First-principles data

## PtMg2 in No. 225
DFT (PBE) results
remark: without LO-TO splitting
top optical phonon: 269 cm-1

## GaAlAs2 in No. 156
PET-MAD-S 1.6+D3(BJ) (machine-learned potential) results
remark: without LO-TO splitting
top optical phonon: 368 cm-1

## MoSe2, sheet
DFT (PBEsol) results
remark: without LO-TO splitting
top optical phonon: 355 cm-1

## SnSiO4 in Cmmm, -1.5% biaxial strain in the (010) plane
DFT (PBEsol) results
remark: without LO-TO splitting
top optical phonon: 864 cm-1

## InGaAl4N6 in P3m1
MACE-MPA-0+D3(BJ) (machine-learned potential) results
remark: without LO-TO splitting
top optical phonon: 813 cm-1

## wurtzite BP, -3% uniaxial strain along [11-20]
MACE-MPA-0 (machine-learned potential) results
remark: without LO-TO splitting
top optical phonon: 519 cm-1
expt.: unstrained BP (zinc blende, F-43m): highest zone-centre phonon = 794 cm⁻¹ (300 K, Raman scattering)

## CuAlTi2O6 in No. 146
DFT (PBEsol) results
remark: without LO-TO splitting
top optical phonon: 708 cm-1

## marcasite-type OsP2 in No. 58, +2% uniaxial strain along [100], other dimensions held
DFT (r2SCAN) results
remark: without LO-TO splitting
top optical phonon: 525 cm-1

## La2CrO4 in I4/mmm
SevenNet-l3i5 (machine-learned potential) results
remark: without LO-TO splitting
top optical phonon: 682 cm-1

## 3C-SiC in F-43m, +2.4% uniaxial strain along [001]
EDIP (force field) results
remark: without LO-TO splitting
top optical phonon: 1101 cm-1
expt.: unstrained SiC (3C (zinc blende), F-43m): highest zone-centre phonon = 797.5 cm⁻¹ (292 K, FTIR reflectance)

## In4SbAs3 in No. 215
GFN1-xTB (tight binding) results
remark: without LO-TO splitting
top optical phonon: 219 cm-1

## ScAlN2 in R3m, +1.5% biaxial strain in the (10-10) plane
DFT (PBEsol) results
remark: without LO-TO splitting
top optical phonon: 665 cm-1